Calculated properties

Compound, Space group, System, Functional, V/N [Å³ per atom], lab value
Cd3Hg2S3Te2, I-4m2, +1.2% uniaxial strain along [001], Stillinger-Weber (force field), 28.3, -
AgMnZnAsTe4, I-4, -, PET-OMat-S (machine-learned potential), 32.2, -
Au3PS4, I-42m, -, PET-OMat-S (machine-learned potential), 21.5, -
BaSrScBiO6, R3, -, MACE-MPA-0 (machine-learned potential), 14.8, -
FeMnNi5Pt, P4/mmm, -, PET-OMat-S (machine-learned potential), 11.8, -
C6H14P4O4Te2, P-1, -, r²SCAN+D3(BJ), 13.5, -
GeHf2In, P4/mmm, -, r2SCAN meta-GGA, 19.7, -
ordered Zn0.8Hg0.2Se0.2Te0.8, P1, +2.4% biaxial strain in the (001) plane, HSE06 hybrid DFT, 29.6, -
C20H20F6O4PS12, P-1, +0.75% uniaxial strain along [010], rVV10, 11.8, "unstrained C20H20F6O4PS12 (P-1): volume 12.20 Å³/atom (293 K, diffraction)"
Al8Ir, I4/mmm, at 10 GPa, DFT (PBEsol), 14.2, -
AgRh7, Fm-3m, +1.2% biaxial strain in the (001) plane, vdW-DF3-opt2, 14.3, -
AuIr3, I4/mmm, -, MACE-MPA-0 (machine-learned potential), 14.9, -
ordered Ta1.5Nb0.5O5, P1, -1.5% uniaxial strain along [100], PET-OMat-S+D3(BJ) (machine-learned potential), 12.1, -
GeH6Hg, Fm-3m, -, DFT-LDA, 11.7, -
La5S8Zn, I-4, -, PET-OMat-S (machine-learned potential), 23.7, -
As2O6Ra, P-31m, -, PET-MAD-S 1.6 (machine-learned potential), 14.0, -
RhRuTi4, P4/mmm, -, DFT (PBEsol), 14.8, -
Mo5S6, P-31c, -, PET-OMat-S (machine-learned potential), 15.5, -
In4ZrTe4, P-1, -1% uniaxial strain along [001], DFT (PBEsol), 29.8, -
Bi2SnZr6, P-62m, -, mBEEF, 23.3, -
ErGa3Pt4Sr2, P-4m2, -, DFT (PBEsol), 20.6, -
C40 chromium disilicide, P6_222, -1% uniaxial strain along [11-20], r2SCAN meta-GGA, 11.5, unstrained CrSi2 (P6422): volume 12.02 Å³/atom (diffraction)
RbPbBi, P63mc, -, DFT (PBEsol), 41.4, -
Ca2CdIn6, P-3m1, -, DFT (PBEsol), 25.8, -
ordered Sn0.8Ge0.2S0.8Se1.2, P3m1, +1.2% uniaxial strain along [0001], HSE06+D3, 24.8, -
Ag3FO4S, P-43m, -, r2SCAN meta-GGA, 13.8, -
pyrite-type PbO2, Pa-3, -0.5% biaxial strain in the (001) plane, WC, 13.4, unstrained PbO2 (P42/mnm): volume 13.87 Å³/atom (diffraction)
MgRuSc2, P4/mmm, -, r2SCAN meta-GGA, 20.2, -
ordered Cd0.75Zn0.25S, R-3m, -, HSE06 hybrid DFT, 19.3, -
VTaSiC3, P3m1, -, SCAN, 11.9, -
C6H6AlIO2, P-1, -, r²SCAN+D3(BJ), 12.1, -
AlO4W, Cm, -, PET-MAD-S 1.6 (machine-learned potential), 10.1, AlO4W (C2/m): volume 9.78 Å³/atom (diffraction)